First-principles data

When AuGa3Ge2Y3 (P-62m, No. 189) is calculated with r²SCAN, the EFG tensor eigenvalue V_zz for Y is 1.76 ×10²¹ V/m², the η_Q(Y) is 0.81, the EFG tensor eigenvalue V_zz for Ga is -4.07 ×10²¹ V/m², the η_Q(Ga) is 0.33, the magnitude of C_Q(Ga) is 16.8 MHz and the position of the highest-frequency peak in the gallium NQR spectrum is 8.57 MHz.
When F5Li3Rb2 (Ibam, No. 72) is calculated with r²SCAN, the Rb 4p electron count per atom (filled states) is 6.0, the barycentre of the filled part of the Rb 4p band referenced to the valence band edge E_v is -7.26 eV, the F 2p electron count per atom (filled states) is 5.9 and the barycentre of the filled part of the F 2p band referenced to the valence band edge E_v is -0.76 eV.
We ran r²SCAN on AlGaOSc4 (Cmcm, No. 63) and found that its average QTAIM atomic volume of Sc is 12.6 Å3, its average QTAIM atomic volume of Ga is 34.7 Å3, its average QTAIM atomic volume of Al is 35.7 Å3 and its average QTAIM atomic volume of O is 11.8 Å3.
Measurements on CeGeTi (P4/nmm) find a band gap of 0 eV (a metal, no gap). When CeGeTi (P4/nmm, No. 129) is calculated with r²SCAN, the theoretical energy gap is 0.00 eV.
When Nb5MnRu10B4 (P4/m) is calculated with r²SCAN, the bulk modulus B is 275 GPa.
When MnCu5Au6 (P2/m) is calculated with r²SCAN, the average partial charge on manganese by Bader partitioning is 1.03 e, the average partial charge on copper by Bader partitioning is 0.34 e and the average partial charge on gold by Bader partitioning is -0.45 e.
When Ni3Sc2Si (R-3m, No. 166) is calculated with r²SCAN, the average QTAIM atomic volume of Sc is 10.5 Å3, the average QTAIM atomic volume of Ni is 15.0 Å3 and the average QTAIM atomic volume of Si is 15.7 Å3.
When As4HfNi2Pd2TiZr (Pm, No. 6) is calculated with r²SCAN, the stiffness coefficient c11 is 204 GPa, the stiffness coefficient c12 is 105 GPa, the stiffness coefficient c13 is 90.7 GPa, the stiffness coefficient c22 is 218 GPa, the stiffness coefficient c23 is 108 GPa and the stiffness coefficient c33 is 253 GPa.
We ran r²SCAN on As2K2O6Pu (C2/m, No. 12) and found that its hole effective mass along b is 1.0 m0 and its effective hole mass along a direction tilted 4° from the normal to the b–c plane is 17 m0.
We ran r²SCAN on EuLi2Pb (Fm-3m, No. 225) and found that its Eu-site μ_spin magnitude (incl. SOC) is 6.89 μB.
When AsSn2Te3Y6 (C2/m, No. 12) is calculated with r2SCAN+rVV10, the total DOS at the Fermi energy calculated with SOC is 0.22 per eV per atom.
When PdCr2S4 (Fd-3m) is calculated with r²SCAN, the volume dependence of the magnetic moment, ∂ln m/∂ln V is 0.86 and the inverse volume compressibility is 97.7 GPa.
When AcAgMgTe3 (P21/m, No. 11) is calculated with r2SCAN+rVV10, the barycentre of the filled part of the Te 5s band referenced to the valence band edge E_v is -10.69 eV, the Te 5p electron count per atom (filled states) is 4.8 and the barycentre of the filled part of the Te 5p band referenced to the valence band edge E_v is -2.19 eV.
We ran r2SCAN+rVV10 on C9H6O3OsTe (P21/c, No. 14) and found that its mean atomic volume is 12.9 Å^3/atom.
We ran r²SCAN on Al2Au4ScY (R-3m, No. 166) and found that its nearest-neighbour Sc–Au distance is 2.74 Å, its nearest-neighbour Au–Al distance is 2.76 Å and its nearest-neighbour Y–Au distance is 2.99 Å.
When Nd3Pd6Sb5 (Pmmn, No. 59) is calculated with r²SCAN, the worst-axis ρ_0λ is 37.7 ×10⁻¹⁶ Ω m².
When CdHgTe2 (P3m1, No. 156) is calculated with r2SCAN+rVV10, the ab-plane hole mass is 0.62 m0 and the hole effective mass along c is 1.1 m0.
When PPtSc (P-62m, No. 189) is calculated with r²SCAN, the ratio of absorption cross-section to particle volume for a small sphere suspended in water at wavelengths of 400 to 700 nm is 12 μm²/μm³ and the ratio of absorption cross-section to particle volume for a small sphere suspended in water at wavelengths of 700 to 1350 nm is 3.9 μm²/μm³.
We ran r²SCAN on HfNZr2 (Immm, No. 71) and found that its stiffness coefficient c11 is 279 GPa, its stiffness coefficient c12 is 96.3 GPa, its stiffness coefficient c13 is 55.8 GPa, its stiffness coefficient c22 is 315 GPa, its stiffness coefficient c23 is 99.9 GPa and its stiffness coefficient c33 is 252 GPa.
When B2Fe7La3 (R-3m, No. 166) is calculated with r²SCAN, the net magnetization is 0.00 μB/atom.
We ran r2SCAN + SOC on MgNaO7P2Rb (Pna21, No. 33) and found that its VB spin splitting is 0.00 meV and its conduction-band spin splitting is 0.00 meV.
We ran r²SCAN on AsPdSb (P213, No. 198) and found that its imaginary part of the interband dielectric function at 0.5 eV is 21, its imaginary part of the interband dielectric function at 0.75 eV is 35, its imaginary part of the interband dielectric function at 1 eV is 26, its imaginary part of the interband dielectric function at 1.25 eV is 38, its imaginary part of the interband dielectric function at 1.5 eV is 38 and its imaginary part of the interband dielectric function at 2 eV is 36.
When As2LiRbSn (C2/m, No. 12) is calculated with r2SCAN+rVV10, the ΔE_f is -0.54 eV atom⁻¹.
When Bi3La4Ni4Sb5 (P-4m2, No. 115) is calculated with r2SCAN+rVV10, the ratio of absorption cross-section to particle volume for a small sphere suspended in water at wavelengths of 400 to 700 nm is 20 μm²/μm³ and the ratio of absorption cross-section to particle volume for a small sphere suspended in water at wavelengths of 700 to 1350 nm is 6.6 μm²/μm³.
We ran r²SCAN on Cl6LiMgY (P-31c, No. 163) and found that its Y 4d electron count per atom (filled states) is 1.6, its Cl 3p electron count per atom (filled states) is 5.6 and its barycentre of the filled part of the Cl 3p band referenced to the valence band edge E_v is -1.42 eV.
When Eu2SiO4 (orthorhombic, Pnma) is measured, the saturation moment per atom is 1.86 μB (single crystal, 0 K). We ran r²SCAN on Eu2SiO4 (P21/c) and found that its net magnetization is 2.00 μB/atom.
When Ba2Ga7Mg12 (P-3, No. 147) is calculated with r²SCAN, the Ba 5p electron count per atom (filled states) is 6.0, the band center ε_5p − E_F of occupied Ba states is -13.62 eV, the Ga 4s electron count per atom (filled states) is 1.7, the band center ε_4s − E_F of occupied Ga states is -6.14 eV, the Ga 4p electron count per atom (filled states) is 3.6 and the band center ε_4p − E_F of occupied Ga states is -1.82 eV.
When La2Pd6Si (R-3m, No. 166) is calculated with r²SCAN, the Drude plasma frequency is 3.84 eV, the root-mean-square Fermi velocity is 5.34 ×10⁵ m/s, the ρ_0 × λ is 19.4 ×10⁻¹⁶ Ω m², the lowest plasma frequency ω_p is 3.25 eV, the ħω_p (max) is 4.81 eV and the product of resistivity and electron mean free path along the most favourable axis is 13.1 ×10⁻¹⁶ Ω m².
When CoDyGa (Pnma, No. 62) is calculated with r²SCAN, the worst-axis ρ_0λ is 35.4 ×10⁻¹⁶ Ω m².
We ran r²SCAN on AsBaFeO (P4/nmm, No. 129) and found that its ΔE_f is -1.24 eV atom⁻¹.
When GaHfS (P4/nmm) is calculated with r²SCAN, the mean atomic volume is 17.4 Å^3/atom.
When LaFe2Ga2B (P4/mmm) is calculated with r²SCAN, the volume dependence of the magnetic moment, ∂ln m/∂ln V is 1.24 and the inverse volume compressibility is 105 GPa.